MnO4V [P21/c, monoclinic], +2.4% isotropic strain within the (010) plane; DFT-LDA; magnetization M 0.62 μ_B/atom
CdCl2 (cadmium(II) chloride) [R-3m, rhombohedral], +0.75% isotropic strain within the (0001) plane; PET-OMat-S+D3(BJ) (machine-learned potential); V/N 25.4 Å3/atom [expt.: unstrained CdCl2 (R-3m): volume = 24.94 Å³/atom (diffraction)]
rocksalt lutetium monoselenide [Fm-3m, cubic]; GGA-PBE; bulk modulus B_0 83 GPa
ordered Al0.75Ga0.25As [P3m1, trigonal]; GGA-PBEsol; V/N 22.8 Å3/atom
Cd3In [Immm, orthorhombic], +1.6% uniaxial deformation along [100], cell otherwise fixed; PBE+D3(BJ); D(E) averaged from about 0.2 eV below to about 0.2 eV above E_F 0.358 states/eV per atom; mean magnitude of the group velocity on the Fermi surface 11.54 10⁵ m/s; applied uniaxial stress (σ > 0 for tension) 1.174 GPa
AuBi4Rh [I422, tetragonal]; MACE-MPA-0 (machine-learned potential); formation energy from the elements -0.03 eV per atom
rocksalt lead(II) sulfide, at p = 3 GPa; r²SCAN; cell length a 5.882 Å; crystallographic density D_x 7.809 g/cm3; mean nearest-neighbour distance 2.941 Å; minimum distance from Pb to its nearest neighbors 2.941 Å; longest Pb–X distance (X = first-shell neighbor) 2.941 Å; ΔV/V -4.580 % [expt.: PbS (Fm-3m) at ambient pressure: a = 5.94 Å (295 K, synchrotron X-ray powder diffraction), density = 7.596 g/cm³ (300 K)]
PtTa2S4Se2, sheet; GGA-PBEsol; D(E) averaged from about 0.2 eV below to about 0.2 eV above E_F 0.174 states/eV per atom
LaYTa2O8 [P2], +1% uniaxial strain along [010]; HSE06@PBE; calculated direct band gap 6.084 eV
HfZrCr2N4 [Pmm2]; GGA-PBEsol; D(E) averaged from about 0.2 eV below to about 0.2 eV above E_F 0.542 states/eV per atom; spin polarization P close to the Fermi level 31.17 %; maximum site-projected spin moment 1.697 μB
Mo2S6Zr, 2D slab, at the lattice parameters of ZrSn2S6; GGA-PBEsol; work function 6.00 eV
La2O6PbTi [I4/m, tetragonal]; GGA-PBE; crystallographic density D_x 6.996 g/cm3; mean nearest-neighbour distance 2.103 Å; cell length a 5.955 Å; lattice parameter c 8.420 Å; average distance from the Ti site to its 6 nearest neighbors 1.971 Å
Co3MoRu3Ti [P-4m2, tetragonal]; MACE-MPA-0 (machine-learned potential); bulk modulus B_0 227 GPa
Ge4TiV [F222, orthorhombic], +1% uniaxial strain parallel to [010]; GGA-PBEsol; V/N 15.0 Å3/atom
AuMn2NiSb2 [R3m, rhombohedral]; GGA-PBE; cell length a 4.353 Å; lattice parameter c 21.65 Å; crystallographic density D_x 8.537 g/cm3; mean nearest-neighbour distance 2.592 Å
ordered MoSe0.5Te1.5 [P3m1, trigonal]; rev-vdW-DF2; formation energy from the elements -0.27 eV per atom